CsLiHgCl4 (Ama2) was studied in HSE06 hybrid DFT, where its calculated direct band gap equals 4.48 eV.
Within HSE06 hybrid DFT, GaZn2CuSe4 (P-42c) is found to have a calculated direct band gap of 1.62 eV.
Ag3InCl6 (P-31c) was studied in HSE06 hybrid DFT, where its calculated direct band gap equals 3.11 eV.
Within HSE06 hybrid DFT, IrSiP (Pmn21) is found to have a calculated direct band gap of 1.14 eV.
Within HSE06 hybrid DFT, orthorhombic palladium disulfide (Pbca) is found to have a calculated direct band gap of 1.73 eV.
Within r2SCAN meta-GGA, SnNiRbO4 (P21/m) is found to have a calculated direct band gap of 0.49 eV.
Mn2Bi2Se5 (R-3m) was studied in HSE06 hybrid DFT, where its calculated direct band gap equals 0.89 eV.
Within r2SCAN+rVV10, PdRb2Br3F (Amm2) is found to have a calculated direct band gap of 1.38 eV.
CdMgB2O5 (P1) was studied in HSE06 hybrid DFT, where its calculated direct band gap equals 4.65 eV.
Li2O2 (P42/mnm) was studied in HSE06 hybrid DFT, where its calculated direct band gap equals 5.82 eV. Measurements on Li2O2 (P63/mmc) find an optical gap of 3.0 eV (powder, 295 K, UV/Vis diffuse reflectance).
CsSnBi (Imm2) was studied in HSE06 hybrid DFT, where its calculated direct band gap equals 1.01 eV.
Within r2SCAN meta-GGA, Al2Fe3Ag5S10 (Pm) is found to have a calculated direct band gap of 0.93 eV.
Within HSE06 hybrid DFT, NaAgHg2F6 (R3) is found to have a calculated direct band gap of 2.22 eV.
WTa2BaSe6 (P6322) was studied in HSE06 hybrid DFT, where its calculated direct band gap equals 1.52 eV.
KH2PO4 (Fdd2) was studied in HSE06 hybrid DFT, where its calculated direct band gap equals 7.42 eV. In the lab, KH2PO4 (I-42d) shows an optical gap of 7.0 eV (approximate one-photon absorption edge).
BHS (I-4) was studied in r2SCAN meta-GGA, where its calculated direct band gap equals 4.32 eV.